MS2 run on HfZrTiN3 in P3m1, neutral Zr monovacancy (VZr), 24-atom simulation cell finished: electronic DOS in a window of about ±0.4 eV centered on the Fermi energy = 0.302 states/eV per atom
DFT-PBE run on ordered Zr0.5Ti0.5Si in Pmc21 finished: electronic DOS in a window of about ±0.4 eV centered on the Fermi energy = 0.390 states/eV per atom
DFT (LDA) run on WC-type MoN in P-6m2, W substituting for Mo, 5.56% W finished: electronic DOS in a window of about ±0.4 eV centered on the Fermi energy = 0.554 states/eV per atom
DFT (LDA) run on Ti2CN in Amm2, neutral N vacancy (site 3 of 3), 24-atom cell finished: electronic DOS in a window of about ±0.4 eV centered on the Fermi energy = 0.309 states/eV per atom
DFT-PBEsol run on ordered Zr0.5Ti1.5CrN3 in P2/m, C dopant on a N site (CN) (next to 4 Cr and 2 Ti), C doping level: 8.33% finished: electronic DOS in a window of about ±0.4 eV centered on the Fermi energy = 0.435 states/eV per atom, spin polarization near EF = -1.77 %, total spin moment ms of the cell = 7.201 μ_B, max. atomic spin moment ms = 1.984 μ_B
DFT-PBE run on Sn3Ge5 in R3m finished: electronic DOS in a window of about ±0.4 eV centered on the Fermi energy = 0.090 states/eV per atom
DFT-PBEsol run on ordered Hf0.6Ti0.4N in R-3m, Zr dopant on a Hf site (ZrHf) (site 1 of 2), Zr doping level: 16.7% finished: electronic DOS in a window of about ±0.4 eV centered on the Fermi energy = 0.375 states/eV per atom
SCAN run on LiCuZr4Sb6 in I-42m finished: electronic DOS in a window of about ±0.4 eV centered on the Fermi energy = 0.517 states/eV per atom
DFT-r2SCAN run on L21 MnNi2In finished: electronic DOS in a window of about ±0.4 eV centered on the Fermi energy = 0.576 states/eV per atom, spin polarization near EF = -40.01 %, max. atomic spin moment ms = 3.813 μ_B [observed: ordered moment = 3.7 μB (for Mn, 15 K, XMCD)]
DFT-r2SCAN run on B2 IrAl in Pm-3m (remark: doubtful) finished: electronic DOS in a window of about ±0.4 eV centered on the Fermi energy = 0.234 states/eV per atom
AM05 run on η-Zr4Pd2O, neutral interstitial H (H_i), 28-atom simulation cell finished: electronic DOS in a window of about ±0.4 eV centered on the Fermi energy = 0.942 states/eV per atom
DFT-r2SCAN run on Zr3NbN4 in Cmmm, S dopant on a N site (SN) (next to 1 Nb and 5 Zr), 1 out of 16 finished: electronic DOS in a window of about ±0.4 eV centered on the Fermi energy = 0.334 states/eV per atom
WC run on ordered Zr0.5Ti0.5N in P-6m2 finished: electronic DOS in a window of about ±0.4 eV centered on the Fermi energy = 0.313 states/eV per atom
DFT-r2SCAN run on diiron boride in I4/mcm finished: electronic DOS in a window of about ±0.4 eV centered on the Fermi energy = 0.461 states/eV per atom, spin polarization near EF = -44.33 %, max. atomic spin moment ms = 2.449 μ_B [observed: ordered moment = 1.9 μB (tetragonal CuAl2-type, for Fe)]
DFT-r2SCAN run on MnFePd6 in Fm-3m finished: electronic DOS in a window of about ±0.4 eV centered on the Fermi energy = 0.659 states/eV per atom, spin polarization near EF = -32.16 %, max. atomic spin moment ms = 4.181 μ_B
DFT-PBEsol run on MnCrIr6Si8 in R3 finished: electronic DOS in a window of about ±0.4 eV centered on the Fermi energy = 0.515 states/eV per atom, spin polarization near EF = -6.97 %, max. atomic spin moment ms = 1.567 μ_B, mixing enthalpy with respect to R3 CrIr3Si4 and R3 MnIr3Si4 = 2.006 meV atom⁻¹
DFT-PBE run on barium manganese arsenide in I4/mmm (remark: not the ground state) finished: electronic DOS in a window of about ±0.4 eV centered on the Fermi energy = 0.723 states/eV per atom, spin polarization near EF = -19.02 %, max. atomic spin moment ms = 2.089 μ_B [observed: ordered moment = 3.9 μB (ThCr2Si2 type, for Mn)]
PBEsol+D3 run on BiGaTe3 in C2/m finished: electronic DOS in a window of about ±0.4 eV centered on the Fermi energy = 0.495 states/eV per atom
DFT-PBEsol run on Ta2NbC3 in I4/mmm finished: electronic DOS in a window of about ±0.4 eV centered on the Fermi energy = 0.307 states/eV per atom
DFT (LDA) run on ordered Ge0.5SiSn0.5C in P3m1, neutral antisite Si on the Sn sublattice (SiSn) (site 2 of 2), 36-atom simulation cell finished: electronic DOS in a window of about ±0.4 eV centered on the Fermi energy = 0.118 states/eV per atom
DFT-PBEsol run on ordered Al0.25In0.75P0.25As0.5Sb0.25 in Amm2 finished: electronic DOS in a window of about ±0.4 eV centered on the Fermi energy = 0.460 states/eV per atom, mixing enthalpy with respect to Cmmm In4PAs2Sb and Cmmm Al4PAs2Sb = 12.53 meV atom⁻¹
DFT-PBE run on PtNi3Si4 in Pmc21, neutral Ni monovacancy (VNi) (site 1 of 3), 32-atom simulation cell finished: electronic DOS in a window of about ±0.4 eV centered on the Fermi energy = 0.300 states/eV per atom
DFT-r2SCAN run on CePd2Si2 in I4/mmm, at a (001) biaxial strain of -1.6% finished: electronic DOS in a window of about ±0.4 eV centered on the Fermi energy = 1.276 states/eV per atom
DFT (LDA) run on epsilon-Au3In, Ga dopant on an In site (GaIn), Ga doping level: 12.5% finished: electronic DOS in a window of about ±0.4 eV centered on the Fermi energy = 0.296 states/eV per atom
DFT (LDA) run on ordered Hf0.5Ti0.5Si2 in Amm2 finished: electronic DOS in a window of about ±0.4 eV centered on the Fermi energy = 0.266 states/eV per atom
rSCAN run on Ag6AlSb in Pmm2 finished: electronic DOS in a window of about ±0.4 eV centered on the Fermi energy = 0.241 states/eV per atom
DFT-r2SCAN run on ordered Ge2.5Si1.5C in Cm, Sb dopant on a Ge site (SbGe) (site 1 of 5), Sb doping level: 20% finished: electronic DOS in a window of about ±0.4 eV centered on the Fermi energy = 0.167 states/eV per atom
DFT-PBE run on Li2ZnSi3 in Cm, neutral Li vacancy (10-fold site), 24-atom cell finished: electronic DOS in a window of about ±0.4 eV centered on the Fermi energy = 0.164 states/eV per atom
DFT (LDA) run on Si4C in I-4m2 finished: electronic DOS in a window of about ±0.4 eV centered on the Fermi energy = 0.104 states/eV per atom
DFT-PBE run on ordered Zr0.25Ti0.75N in Cmmm, P dopant on a N site (PN) (next to 5 Ti and 1 Zr), 1 out of 16 finished: electronic DOS in a window of about ±0.4 eV centered on the Fermi energy = 0.431 states/eV per atom
vdW-DF-C09 run on ordered W0.75Mo0.25Si2 in Cmmm, neutral W monovacancy (VW) (site 2 of 2), 36-atom simulation cell finished: electronic DOS in a window of about ±0.4 eV centered on the Fermi energy = 0.129 states/eV per atom
DFT-PBEsol run on ordered Si2.5Ge1.5C in Cm, neutral Ge monovacancy (VGe) (site 2 of 3), 30-atom simulation cell finished: electronic DOS in a window of about ±0.4 eV centered on the Fermi energy = 0.192 states/eV per atom